MACE-MPA-0 (machine-learned potential) predicts that TiBiAl2O6 (space group R32) has a lowest q = 0 optical phonon frequency ν$_{opt}$ (minus sign if imaginary) of -244.6 cm^-1.

LDA predicts that antiperovskite Ti$_3$AlN (at 1.5 GPa) has a lowest q = 0 optical phonon frequency ν$_{opt}$ (minus sign if imaginary) of 121.8 cm^-1.

spline MEAM (force field) predicts that hexagonal diamond silicon (-1% biaxial strain in the (10-10) plane) has a lowest q = 0 optical phonon frequency ν$_{opt}$ (minus sign if imaginary) of 139.5 cm^-1.

SevenNet-0 (machine-learned potential) predicts that ordered Cd$_{0.25}$Zn$_{0.75}$S$_{0.75}$Se$_{0.25}$ (space group R3m) has a lowest q = 0 optical phonon frequency ν$_{opt}$ (minus sign if imaginary) of 71.26 cm^-1.

GFN1-xTB (tight binding) gives alpha-gallium(III) nitride (+0.8% biaxial strain in the (10-10) plane) a lowest q = 0 optical phonon frequency ν$_{opt}$ (minus sign if imaginary) of 97.59 cm^-1.

PBEsol gives NaSb$_3$O$_9$ (space group P6/mmm) a lowest q = 0 optical phonon frequency ν$_{opt}$ (minus sign if imaginary) of -45.41 cm^-1.

r2SCAN gives hcp cadmium metal (+2.25% uniaxial strain along [11-20]) a lowest q = 0 optical phonon frequency ν$_{opt}$ (minus sign if imaginary) of 31.58 cm^-1.

LDA gives Pb$_3$ZnS$_2$Se$_2$ (space group Cm) a lowest q = 0 optical phonon frequency ν$_{opt}$ (minus sign if imaginary) of -25.73 cm^-1.

PBEsol gives spinel cadmium aluminate a lowest q = 0 optical phonon frequency ν$_{opt}$ (minus sign if imaginary) of 137.0 cm^-1.

MEAM (force field) gives delta-titanium mononitride (-0.75% biaxial strain in the (001) plane) a lowest q = 0 optical phonon frequency ν$_{opt}$ (minus sign if imaginary) of 434.2 cm^-1.

PET-OMat-S (machine-learned potential) gives MnPtNi6 (space group P4/mmm) a lowest q = 0 optical phonon frequency ν$_{opt}$ (minus sign if imaginary) of 116.2 cm^-1.

LDA gives beta-germanium(IV) nitride (space group P6$_3$/m) a lowest q = 0 optical phonon frequency ν$_{opt}$ (minus sign if imaginary) of 112.9 cm^-1.

PBEsol predicts that YAlN$_2$ (space group R$\bar{3}$m) has a lowest q = 0 optical phonon frequency ν$_{opt}$ (minus sign if imaginary) of 168.1 cm^-1, an ε$_∞$ (isotropic average) of 8.214, a long-wavelength refractive index n$_∞$ averaged over polarisation directions of 2.866 and a birefringence (n$_e$ − n$_o$) of 0.057.

Stillinger-Weber (force field) predicts that ordered CdS$_{0.25}$Se$_{0.5}$Te$_{0.25}$ (space group P3m1) has a lowest q = 0 optical phonon frequency ν$_{opt}$ (minus sign if imaginary) of 44.76 cm^-1.

MACE-MPA-0 (machine-learned potential) gives InGa$_4$N$_4$Sb (space group R3m) a lowest q = 0 optical phonon frequency ν$_{opt}$ (minus sign if imaginary) of 27.71 cm^-1.

PET-OMAD-S+D3(BJ) (machine-learned potential) predicts that SrC2-II (space group C2/c) has a lowest q = 0 optical phonon frequency ν$_{opt}$ (minus sign if imaginary) of 68.77 cm^-1.

PBE predicts that ω-tantalum metal (space group P6/mmm) has a lowest q = 0 optical phonon frequency ν$_{opt}$ (minus sign if imaginary) of -107.7 cm^-1.

SevenNet-l3i5 (machine-learned potential) gives CuCo$_7$ (space group P4/mmm) a lowest q = 0 optical phonon frequency ν$_{opt}$ (minus sign if imaginary) of 115.4 cm^-1.

LDA gives phosphorus (P) (space group Cmce) (-0.5% biaxial strain in the (010) plane) a lowest q = 0 optical phonon frequency ν$_{opt}$ (minus sign if imaginary) of 79.04 cm^-1.

PBEsol predicts that hexagonal lithium iodate (+3% uniaxial strain along [0001]) has a lowest q = 0 optical phonon frequency ν$_{opt}$ (minus sign if imaginary) of 102.3 cm^-1, an ε$_∞$ (isotropic average) of 3.953 and a long-wavelength refractive index n$_∞$ averaged over polarisation directions of 1.988. Measurements on unstrained LiIO3 (P63) find an electronic permittivity of 3.06 (along c, measured optical dielectric tensor). Measurements on unstrained LiIO3 (hexagonal, P63) find a refractive index of 1.883 (at 633 nm).

PET-MAD-S 1.6 (machine-learned potential) gives AlHfN$_2$F (space group P$\bar{6}$m2) a lowest q = 0 optical phonon frequency ν$_{opt}$ (minus sign if imaginary) of 156.7 cm^-1.

PBEsol gives 4H-SiC (space group P63mc) (-1% uniaxial strain along [11-20]) a lowest q = 0 optical phonon frequency ν$_{opt}$ (minus sign if imaginary) of 187.0 cm^-1.

SevenNet-0 (machine-learned potential) gives tungsten phosphide (WP) (space group P$\bar{6}$m2) a lowest q = 0 optical phonon frequency ν$_{opt}$ (minus sign if imaginary) of 221.4 cm^-1.

PBEsol predicts that ordered Si$_{0.5}$Ge$_{0.5}$ (space group Cm) (at 1.5 GPa) has a lowest q = 0 optical phonon frequency ν$_{opt}$ (minus sign if imaginary) of 83.83 cm^-1.

LDA predicts that cubic antiperovskite Na$_3$OCl has a lowest q = 0 optical phonon frequency ν$_{opt}$ (minus sign if imaginary) of 81.60 cm^-1, an ε$_∞$ (isotropic average) of 2.972, a long-wavelength refractive index n$_∞$ averaged over polarisation directions of 1.724 and a birefringence (n$_e$ − n$_o$) of 0.000.

PET-OMAD-S (machine-learned potential) predicts that Hf$_3$Ge$_3$N$_8$ (space group R$\bar{3}$m) has a lowest q = 0 optical phonon frequency ν$_{opt}$ (minus sign if imaginary) of 52.54 cm^-1.

rigid-ion Morse (force field) predicts that SrFe2TiO6 (space group R32) has a lowest q = 0 optical phonon frequency ν$_{opt}$ (minus sign if imaginary) of -217.6 cm^-1.

MACE-MPA-0+D3(BJ) (machine-learned potential) predicts that Al$_2$NP (space group P3m1) has a lowest q = 0 optical phonon frequency ν$_{opt}$ (minus sign if imaginary) of 58.24 cm^-1.

SevenNet-l3i5 (machine-learned potential) gives LaLuO$_2$S (space group P3m1) (+0.75% biaxial strain in the (0001) plane) a lowest q = 0 optical phonon frequency ν$_{opt}$ (minus sign if imaginary) of 42.47 cm^-1.

MACE-MPA-0 (machine-learned potential) gives Lu2IrCoC2 (space group Pmmm) a lowest q = 0 optical phonon frequency ν$_{opt}$ (minus sign if imaginary) of 66.84 cm^-1.

PBE+D3+SOC gives t-selenium (remark: doubtful: it relaxed to a cell whose proportions differ from the given one's by over 8%) a lowest q = 0 optical phonon frequency ν$_{opt}$ (minus sign if imaginary) of 118.2 cm^-1.

RPBE predicts that AlGaCO (space group R3m) (at 20 GPa) has a lowest q = 0 optical phonon frequency ν$_{opt}$ (minus sign if imaginary) of 142.4 cm^-1.